formula & symmetry & theory & largest local moment [Bohr magnetons] & saturation magnetisation μ_0M_s [T] & FM stabilisation energy against the most favourable competing order [meV per magnetic atom] & lab value \\
\hline
Mg$_2$AlCr$_3$O$_8$ & R$\bar{3}$m & r²SCAN & 2.41 & 0.00 & -30 & - \\
lead iron tantalate & R3m & r2SCAN+U & 3.97 & 0.00 & -19 & Pb2FeTaO6 (alloy, R3m): ordered moment 3.08 μB (for Fe, 10 K, neutron powder diffraction) \\